We ran DFT (PBE) on Nb2VSn [Ama2] and found that its enthalpy of formation is -0.11 eV/atom.
We ran PET-OMat-S (machine-learned potential) on the AuInTe2(11-20) surface [P3m1] (6.9 Å slab) and found that its γ_surf is 0.15 J/m^2.
We ran DFT (PBEsol) on P replacing C (P_C) (site 1 of 2) in HfTa2C3 [C2/m] (1 of 15 replaced) and found that its electronic density of states near the Fermi level (within about 0.4 eV) is 0.286 states/eV per atom.
We ran PET-MAD-S 1.6 (machine-learned potential) on the ZnSnCTe(11-20) surface [R3m] (5.6 Å slab) and found that its γ_surf is -0.41 J/m^2.
We ran DFT-LDA on a 2D slab of Sb2Se2Te [R3m] (2-layer) (remark: doubtful) and found that its valence band maximum below the vacuum level is 5.77 eV.
When ordered Na0.5Li0.5Nb2O5 [C2/m] is calculated with SevenNet-l3i5 (machine-learned potential), the V/N is 12.7 A^3/atom.
We ran DFT (r2SCAN) on Ca2PbO4 [Pbam] and found that its V/N is 13.9 A^3/atom. In experiments on it, the volume is 13.73 Å³/atom (diffraction).
We ran DFT (PBE) on As substituting for Te in antifluorite Li2Te [Fm-3m] (12.5% As) (remark: doubtful: the moment doesn't fit the electron count, so bands are partly filled on this k-mesh) and found that its cell spin magnetic moment is 0.776 μB and its maximum local spin moment is 0.347 μB.
We ran DFT (r2SCAN) on a (100) thin film of IrRh5 (approx. thickness: 13 Å, orientation: {111} (parent cubic basis), substitution: Cu for outermost Rh) and found that its vacuum work function is 4.78 eV.
We ran DFT (PBE) on H substituting for O (2-fold site) in InGaO3 [R32] (16.7% H) and found that its unit-cell parameter a is 5.397 Å, its lattice parameter c is 14.35 Å, its mean distance between the dopant and its 2 nearest neighbours is 1.885 Å and its relative change in volume per atom is 5.915 %.
When the ordered Hf0.5Ti0.5O2(100) surface [C2] (9.7 Å slab) is calculated with DFT (PBE), the γ_surf is 0.97 J/m^2.
When the NiPdGe2(010) surface [Pmn21] (11.3 Å slab) is calculated with PET-OMat-S (machine-learned potential), the γ_surf is 1.27 J/m^2.
When the antiferrodistortive SrTiO3(100) surface (5.6 Å slab) is calculated with PBE+U, the EA is 1.70 eV. In experiments on SrTiO3 (Pm-3m), the electron affinity is 3.9 eV.
When the (111) facet of diamond (C) (12.3 Å slab, dangling bonds saturated with H) is calculated with DFT (PBEsol), the EA is 0.79 eV.
We ran DFT (PBE) on Pb replacing In (Pb_In) in ordered InGa0.5Al0.5O3 [P-6m2] (1 of 6 replaced) (remark: doubtful: the moment doesn't fit the electron count, so bands are partly filled on this k-mesh) and found that its cell spin magnetic moment is 0.893 μB and its maximum local spin moment is 0.218 μB.
We ran HSE06@PBE on the rh-In2O3(10-11) surface (6.9 Å slab) and found that its computed bandgap is 2.85 eV. When bulk In2O3 (corundum type, R-3c) is measured, the band gap is 3.0 eV (approximate).
We ran DFT (PBEsol) on the KScO2(11-20) surface [R-3m] (6.4 Å slab) and found that its EA is 1.13 eV.
We ran DFT-LDA on the WZ InP(10-10) surface (3.6 Å slab) and found that its computed minimum direct energy gap is 1.701 eV. As measured, InP (P63mc) has a band gap of 1.42 eV (nanostructure, 300 K, photoluminescence).
When the Na4IrO4(001) surface [I4/m] (4.8 Å slab) is calculated with DFT (r2SCAN), the EA is 2.58 eV.
We ran DFT-LDA on the NiCu6(100) surface [C2/m] (12.4 Å slab) and found that its vacuum work function is 5.00 eV.
We ran DFT (PBE) on the MnP-type NiGe(100) surface (8.0 Å slab) and found that its electronic density of states near the Fermi level (within about 0.2 eV) is 0.564 states/eV per atom.
We ran r2SCAN+D3(BJ) on the layered hexagonal AlN(11-20) surface (9.9 Å slab) and found that its computed minimum direct energy gap is 2.597 eV. Experiment gives AlN (F-43m) a smallest direct gap of 5.93 eV (film, spectroscopic ellipsometry).
We ran DFT (PBEsol) on Cr4Fe3RuN2 [I4/mmm] (remark: doubtful) and found that its mass density is 8.083 g/cm3, its average nearest-neighbor distance ⟨dNN⟩ is 2.013 Å, its unit-cell parameter a is 5.302 Å, its lattice parameter c is 7.375 Å, its mean Fe–neighbor distance (2 nearest neighbors) is 2.106 Å and its mean Ru–neighbor distance (2 nearest neighbors) is 2.629 Å.
When HfNbC2 [P-6m2] is calculated with PET-MAD-S 1.6 (machine-learned potential), the softest optical mode frequency at q = 0 (negative if unstable) is 158.5 1/cm.